Simulation summary

Ba2ZrTiO6 (Fm-3m) (at 5 GPa) was studied in PBE, where its static dielectric constant equals 95.7. In the lab, MgS (Fm-3m) shows a volume of 17.61 Å³/atom (diffraction). Within PBEsol, MgS (P6_3mc, hexagonal) is found to have a volume of 22.6 Å³/atom. Within PBEsol, TaV2MoSe6 (R3, rhombohedral) is found to have a density of states within about 0.2 eV of the Fermi level of 0.635 states/eV per atom, a spin polarisation near the Fermi level of 58.05 % and a largest spin moment on one atom of 1.593 μB. ordered Ga0.5Al0.5Sb (P-4m2, tetragonal) (+3% [110] uniaxial strain, lateral dimensions fixed) was studied in PET-OMat-S (machine-learned potential), where its energy relative to the unstrained cell equals 6.171 meV/atom and its uniaxial stress, positive in tension equals 2.091 GPa.